* CsMoCl4 (space group Amm2): r2SCAN+U maximum atomic magnetic moment μ_max 2.08 Bohr magnetons, magnetization 0.00 T, magnetic energy difference ΔE = E_other − E_FM (lowest-energy other order) -39 meV per magnetic atom
* vanadium dioxide(M1): r2SCANh volume per atom 9.8 A^3/atom; vs lab value: volume 9.79 Å³/atom (diffraction)
* B2O3 (boron oxide) (space group No. 167): r2SCAN+rVV10 volume per atom 9.7 A^3/atom; vs lab value: B2O3 (P3121): volume 9.05 Å³/atom (diffraction)
* ordered Na0.4Li0.6N3 (space group No. 2): r²SCAN formation energy per atom -0.14 eV per atom
* P4S16 (space group No. 2): r2SCAN+D4 smallest principal value of the conduction-band effective mass tensor 1.79 m₀, m*_e along the heaviest axis 12.43 m₀, electron density-of-states effective mass 7.69 m₀, interband spacing to the next-higher band at the electron band edge 0.20 eV, smallest vertical gap to the next band up among states near the conduction band edge 0.00 eV, m_h* along the lightest direction 1.37 m₀
* Na3TeF7 (space group No. 8): r2SCAN+rVV10 formation energy per atom -2.66 eV per atom
* Na2TiS3 (space group No. 12): HSE06 calculated E_g^dir 2.29 eV, ρ_calc 2.70 g cm⁻³
* KBaCo2O5 (space group No. 8): r2SCAN+U formation energy per atom -1.63 eV per atom
* TaVW4Ga2 (space group No. 115): r²SCAN volume per atom 15.3 A^3/atom
* Ho2NiSn6 (space group No. 65): r²SCAN (remark: 4f moments left out) net magnetization 0.00 μ_B/atom
* Rb2KLuBr6 (space group No. 14): r2SCAN+rVV10 volume per atom 35.8 A^3/atom
* AgBaHoTe3 (space group Cmcm): PBE formation energy per atom -1.26 eV per atom
* LiVNi4Ga4 (space group No. 166): r²SCAN ρ_calc 7.79 g cm⁻³, cohesion energy 3.97 eV per atom, N(E_F) 0.33 per eV per atom
* RbLuSe2 (space group No. 166): r²SCAN formation energy per atom -1.96 eV per atom
* Fe9Rh3Ir4 (space group No. 221): r²SCAN formation energy per atom -0.20 eV per atom
* Cs4HfTe4 (space group No. 215): r2SCAN+rVV10 formation energy per atom -1.22 eV per atom
* SrMnCl4 (space group No. 88): r2SCAN+U+rVV10 ρ_calc 3.04 g cm⁻³, energy above the lowest-energy combination of other phases 20 meV per atom
* spinel mercury chromite: r²SCAN net magnetization 0.86 μ_B/atom
* ordered K0.5Na0.5YSe2 (space group No. 166): r2SCAN+rVV10 ρ_calc 4.30 g cm⁻³, energy above the lowest-energy combination of other phases 1 meV per atom, cohesion energy 4.72 eV per atom
* Li2SnSe3 (space group No. 9): optB86b-vdW calculated E_g^dir 1.19 eV
* Ti8H9 (space group Fm-3m): r²SCAN net magnetization 0.00 μ_B/atom
* OsGa2Al (space group No. 136): PBE volume per atom 18.2 A^3/atom
* HfF4 (hafnium tetrafluoride) (space group No. 139): r²SCAN formation energy per atom -3.99 eV per atom; vs lab value: HfF4 (monoclinic, C2/c): formation enthalpy -461.4 kcal/mol, or -4.002 eV/atom (298 K)
* YO (yttrium monoxide) (space group No. 166): PBE volume per atom 19.6 A^3/atom
* Si9Sb (space group P-3m1): r2SCAN+rVV10 volume per atom 21.6 A^3/atom
* MgNi6 (space group No. 148): r²SCAN ρ_calc 7.93 g cm⁻³, energy above the lowest-energy combination of other phases 75 meV per atom, cohesion energy 4.23 eV per atom, N(E_F) 0.96 per eV per atom
* Er3Rh5Al2 (space group No. 166): r²SCAN volume per atom 16.8 A^3/atom
* RbCrTi4O10 (space group No. 8): r²SCAN maximum atomic magnetic moment μ_max 2.37 Bohr magnetons, magnetization 0.17 T, magnetic energy difference ΔE = E_other − E_FM (lowest-energy other order) 0.0 meV per magnetic atom
* La2MgIrO6 (space group No. 14): r²SCAN degree of spin polarisation of a current flowing in the best direction 0.0 %, largest altermagnetic band splitting 0.00 eV, average altermagnetic (AM) splitting of opposite-spin bands 0.000 eV, energy by which the lowest altermagnetic ordering is favored over its best non-AM competitor -7.3 meV per magnetic atom
* MoF3 (molybdenum trifluoride) (space group No. 221): constrained RPA (on PBEsol's bands without spin) on-site Coulomb repulsion U in the frontier d bands from constrained RPA 5.8 eV, on-site exchange interaction J of the frontier d bands in the constrained random-phase approximation 0.38 eV, correlation strength U/W of the frontier d bands from constrained RPA 3.00, ion-to-ion electron-transfer cost over the orbitals' spread due to hopping 3.48
* NaBiFe2O5 (space group No. 123): r2SCAN+rVV10 ρ_calc 6.26 g cm⁻³, cohesion energy 4.70 eV per atom
* FeRuOsGa (space group No. 216): r²SCAN net magnetization 0.00 μ_B/atom